proustite Ag3AsS3: theory against experiment

Electronic dielectric constant: calculated: HSE06 6.8; PBEsol 9.714; r2SCAN 7.5; r2SCAN shifted to the HSE06 gap 7.25 | experiment: 7.45 (proustite, in the basal plane, 295 K); 6.3 (proustite, along c, 295 K)
Formation energy: calculated: MACE-MPA-0 (machine-learned potential) -0.109 eV/atom; PET-OMat-S (machine-learned potential) -0.109 eV/atom; PET-MAD-S 1.6 (machine-learned potential) -0.184 eV/atom; HSE06 -0.176 eV/atom; r2SCAN+rVV10 -0.154 eV/atom; PBEsol -0.093 eV/atom; vdW-DF-cx -0.161 eV/atom; r2SCAN -0.166 eV/atom; PBE -0.109 eV/atom | experiment: -121.4 kJ/mol, or -0.1797 eV/atom (formation enthalpy, powder, 298 K, EMF with solid electrolyte); -111.3 kJ/mol, or -0.1648 eV/atom (formation enthalpy, powder, 298 K, high-temperature reaction calorimetry); -111 kJ/mol, or -0.165 eV per atom (formation enthalpy, by high-temperature calorimetry)
Lattice constant a: calculated: r2SCAN 10.71 Å; PBEsol 10.63 Å | experiment: 10.8 Å (proustite)
Shear modulus: calculated: HSE06 8 GPa | experiment: 11 GPa (proustite, single crystal, 298 K, isotropic average)
Band gap: calculated: PBEsol 0.82 eV; SCAN 1.10 eV; r2SCAN+rVV10 1.19 eV; PBE0 2.41 eV; r2SCAN+D3(BJ) 1.10 eV; HSE06 1.90 eV; rSCAN 1.31 eV; DD-r2SCANH with spin-orbit coupling 1.92 eV; MS2 1.26 eV; TPSS 1.13 eV; PBE 1.16 eV; vdW-DF-cx 0.72 eV; r2SCAN 1.33 eV; LDA 0.96 eV | experiment: 2.01 eV (optical gap, with the transitions taken as indirect, at an unstated temperature, from a Tauc plot); 2.0 eV (approximate); 1.85 eV (proustite, powder, diffuse reflectance spectroscopy)
Lattice constant c: calculated: r2SCAN 9.152 Å; PBEsol 8.777 Å | experiment: 8.695 Å (proustite); 8.64 Å (proustite); 8.658 Å (proustite)
Highest zone-center phonon (calculated without LO-TO splitting): calculated: PBEsol 356.4 cm⁻¹; r2SCAN 363 cm⁻¹ | experiment: 364 cm⁻¹ (powder, 77 K, infrared absorption)
Volume: calculated: PET-OMat-S (machine-learned potential) 22.74 Å³/atom; MACE-MPA-0 (machine-learned potential) 22.35 Å³/atom; PBEsol 20.46 Å³/atom; PET-OMAD-S (machine-learned potential) 20.39 Å³/atom; r2SCAN 21.71 Å³/atom; r2SCAN+rVV10 20.88 Å³/atom; PBE 22.83 Å³/atom; HSE06 22.68 Å³/atom; LDA 19.28 Å³/atom; PET-MAD-S 1.6 (machine-learned potential) 21.8 Å³/atom; vdW-DF-cx 20.45 Å³/atom | experiment: 20.85 Å³/atom (63 K, diffraction)
Direct gap: calculated: MS2 1.78 eV; WC 1.38 eV; rSCAN 1.83 eV; vdW-DF-cx 1.28 eV; LDA 1.36 eV; r2SCAN 1.84 eV; PBE 1.56 eV; HSE06 2.47 eV; TPSS 1.63 eV; HSE06@PBE 2.32 eV; PBEsol 1.41 eV; PBE0 3.04 eV; r2SCAN+D3(BJ) 1.67 eV | experiment: 2.17 eV (smallest direct gap, optical absorption)
Density: calculated: PBEsol 5.737 g/cm³; r2SCAN 5.41 g/cm³; PBE 5.14 g/cm³; r2SCAN+rVV10 5.62 g/cm³; HSE06 5.17 g/cm³ | experiment: 5.629 g/cm³ (proustite); 5.57 g/cm³ (proustite, 298 K); 5.49 g/cm³ (trigonal)